Computed values

WSnSe4 (P-6m2) was studied in LDA, where its average volume per atom equals 21.7 Å^3/atom.
MnFe2Pt4Ni5 (Pmm2) (+2% biaxial strain in the (100) plane, other dimensions held) was studied in SevenNet-l3i5 (machine-learned potential), where its strain-induced change in total energy equals 10.37 meV atom⁻¹ and its average in-plane stress (σ_xx + σ_yy)/2 (tensile > 0) equals 6.421 GPa.
A freestanding sheet of VSe2 was studied in PET-OMat-S (machine-learned potential), where its lowest Γ-point phonon frequency excluding acoustic modes (imaginary reported as negative) equals 120.3 cm⁻¹.
Within PBE+U, Sr2CuNi2O5 (Cmmm) is found to have a largest local spin magnetic moment μ_spin of 0.000 μ_B.
Within PBE, a freestanding sheet of CuBr (in the CuI lattice) is found to have a hole effective mass m_h* harmonically averaged over directions of 2.030 m_e.
Within PBE, SrCaHf2O6 (P4/mmm) is found to have an effective mass of electrons of 0.51 m_e.
Within PBEsol, LaSm (R-3m) is found to have an electronic density of states near the Fermi level (within about 0.2 eV) of 5.023 states/eV per atom, an average v_F of 0.959 10⁵ m/s, a spin polarization around the Fermi energy of 69.78 % and a largest local spin magnetic moment μ_spin of 5.808 μ_B.
Within PBEsol, Ge2Bi2Se2Te3 (Cm) is found to have a heat of formation of -0.15 eV per atom.
Within PBEsol, ScIn3C3 (P-6m2) is found to have a lowest Γ-point phonon frequency excluding acoustic modes (imaginary reported as negative) of 54.56 cm⁻¹.
Within PBEsol, VO2(R) (AFM, alternating (110) planes) is found to have a density of 4.803 g/cc and a mean nearest-neighbour distance of 1.897 Å. Experiment gives VO2 (tetragonal, P42/mnm) a density of 4.65 g/cm³ (theoretical density).
Ti2SnO6 (C222) was studied in PBE, where its lowest Γ-point phonon frequency excluding acoustic modes (imaginary reported as negative) equals -31.38 cm⁻¹ and its one-third of the trace of the high-frequency dielectric tensor equals 3.183.
Within PBE+D3(BJ), MoSSe (P3m1) (biaxially strained by +1% in the (0001) plane) is found to have an a-axis lattice constant of 3.243 Å, a length of lattice vector c of 24.69 Å, a density of 6.112 g/cc, a mean nearest-neighbour distance of 2.461 Å, a d_min(Se–first shell) of 2.520 Å and a longest Se–neighbour distance in the first coordination sphere of 2.529 Å. Experimentally, MoSSe (P3m1) has a = 3.25 Å (film, 1 layer, 13 K, STM height profile).